| crystal | space group | case | measured | theory | remark | result |
|---|---|---|---|---|---|---|
| Sr$_{2}$In$_{3}$Bi$_{2}$ (110) | C2/m | 4.7 Å slab | - | N12 | - | WF 2.80 eV |
| Ti$_{2}$Co (001) | I4/mmm | 9.5 Å slab | - | BEEF-vdW | doubtful | WF 4.02 eV |
| orthorhombic calcium ferrate(IV) | - | (100) surface, 10.5 Å slab | - | PBEsol | - | surface energy 0.96 J m-2 |
| BaFeTeO$_{6}$ | P312 | - | - | PBEsol | doubtful | G$_{VRH}$ 43.04 GPa; VRH-averaged elastic modulus E 113.0 GPa; C$_{11}$ 209.9 GPa; C$_{12}$ 98.87 GPa; C$_{13}$ 55.60 GPa; C$_{33}$ 120.8 GPa |
| BaSi2 | P4332 | Br substituting for Si, 1 in 16 | undoped BaSi2 (Pnma): band gap 1.3 eV | HSE06 | - | computed max. energy gap near E$_{F}$ 0.204 eV; computed electronic gap between occupied and empty levels 0.000 eV |
| Sr6N2OF3 | C2/m | - | - | AM05 | - | electronic density of states near the Fermi level (within about 0.4 eV) 0.251 states/eV per atom |
| Co$_{2}$Ag (10-10) | P-3m1 | 4.5 Å slab | - | HISS | - | electronic density of states near the Fermi level (within about 0.2 eV) 0.201 states/eV per atom; spin polarization near the Fermi level 1.15 %; largest on-site spin moment 2.249 μ_B |
| GeSSe | Pmm2 | sheet, 1 layer | - | optB88-vdW | - | computed band-gap energy 0.28 eV |
| Gd$_{2}$Pd$_{4}$Si$_{3}$Ge | Amm2 | - | - | SevenNet-0 (machine-learned potential) | - | atomic volume 17.8 Å3/atom |
| Sr$_{3}$Nb$_{4}$O$_{12}$ | Im-3 | hafnium dopant on a niobium site, 1/8 substitution | - | PET-MAD-S 1.6 (machine-learned potential) | doubtful | substitution energy E$_{sub}$ -2.26 eV |
| alpha-iron(II) molybdate | - | - | FeMoO4 (C2/m): a = 10.29, b = 9.37, c = 7.1 Å (nanostructure, powder X-ray diffraction, on the paper's own axes) | r²SCAN | - | unit-cell edge length a 9.660 Å; cell length b 8.843 Å; length of lattice vector c 7.619 Å; lattice parameter β (conventional cell) 113.7 degrees |
| BaMgAu | P31m | - | - | PBEsol | - | electronic density of states near the Fermi level (within about 0.4 eV) 0.662 states/eV per atom |
| SrLaAsSe | R3m | bismuth dopant on a selenium site, 1/7 substitution | - | BLYP | doubtful: it includes the strain energy of another functional's geometry | substitution energy E$_{sub}$ 3.43 eV |
| Sr2MgMoO6 | P-1 | P substituting for O (site 1 of 3), 1 in 18 | - | PBEsol | - | unit-cell edge length a 5.665 Å; cell length b 5.676 Å; length of lattice vector c 5.586 Å; mean distance between the dopant and its 2 nearest neighbours 2.362 Å; volumetric strain based on volume per atom 5.770 % |
| SrAlSiN$_{3}$ | P2$_{1}$ | - | - | HSE06 | - | computed max. energy gap near E$_{F}$ 4.613 eV; computed electronic gap between occupied and empty levels 4.613 eV |
| Hf$_{6}$O | R-3 | - | - | N12 | - | electronic density of states near the Fermi level (within about 0.4 eV) 0.614 states/eV per atom |
| GdFeO3-type lanthanum titanium trioxide | - | bismuth dopant on a titanium site, 1/8 substitution | - | r2SCAN+SOC | - | electronic density of states near the Fermi level (within about 0.4 eV) 0.494 states/eV per atom |
| In2Al3As5 | Cm | (010) surface, 6.2 Å film | - | mBEEF | - | ionization energy 5.62 eV |
| SrInBi2 | P4/mmm | - | - | LDA | - | electronic density of states near the Fermi level (within about 0.4 eV) 0.489 states/eV per atom |
| La$_{2}$ZnCrO$_{6}$ (11-20) | R-3 | 11.1 Å slab | - | PBEsol | - | surface energy 0.98 J m-2 |
| La$_{4}$Co$_{3}$NiO$_{10}$ | P-1 | - | - | r²SCAN | doubtful: the cells may be in different spin or electronic states, so their differences needn't come from the stated change | enthalpy of mixing ΔH$_{mix}$ from the C2/c end members La$_{2}$Ni$_{2}$O$_{5}$ and La$_{2}$Co$_{2}$O$_{5}$ 1.777 meV per atom |
| Ni$_{2}$AuCu (100) | I-4m2 | 3.7 Å slab | - | MACE-MPA-0 (machine-learned potential) | - | surface energy 1.46 J m-2 |
| CoNiInSb | Pmma | - | - | PBEsol | - | atomic volume 16.7 Å3/atom |
| Zr$_{2}$Si (dizirconium silicide) | P31m | aluminum dopant on a silicon site (site 1 of 2), 1/9 substitution | - | LDA | - | electronic density of states near the Fermi level (within about 0.4 eV) 0.909 states/eV per atom |
| Si$_{4}$CGe$_{3}$ | P-4m2 | phosphorus dopant on a germanium site (site 1 of 2), 1/12 substitution | - | AM05 | doubtful: it includes the strain energy of another functional's geometry | substitution energy E$_{sub}$ -0.50 eV |
| BNbO$_{4}$ (110) | F-43m | 13.4 Å slab | - | r²SCAN | - | conduction band minimum below the vacuum level 4.74 eV |
| YPd$_{4}$P$_{2}$ | P4$_{2}$/mnm | neutral yttrium vacancy, cell size N$_{atoms}$ = 28 | - | PBEsol | - | electronic density of states near the Fermi level (within about 0.4 eV) 0.557 states/eV per atom |
| ScTaO4 | Pmn21 | - | - | r2SCANh | - | computed max. energy gap near E$_{F}$ 5.581 eV; computed electronic gap between occupied and empty levels 5.581 eV |
| CuAlSSe | I2$_{1}$2$_{1}$2$_{1}$ | - | - | r²SCAN | - | unit-cell edge length a 5.435 Å; cell length b 5.447 Å; length of lattice vector c 10.77 Å |
| TiPtAu (110) | I4mm | 7.1 Å slab | - | TASK | - | electronic density of states near the Fermi level (within about 0.2 eV) 0.609 states/eV per atom |
| Ti$_{3}$VWC$_{5}$ | R3m | - | - | r²SCAN | - | electronic density of states near the Fermi level (within about 0.4 eV) 0.350 states/eV per atom |
| TiCu2F8 | P-3m1 | - | - | BLYP | - | electronic density of states near the Fermi level (within about 0.4 eV) 0.980 states/eV per atom; spin polarization near the Fermi level -28.00 %; largest on-site spin moment 0.324 μ_B |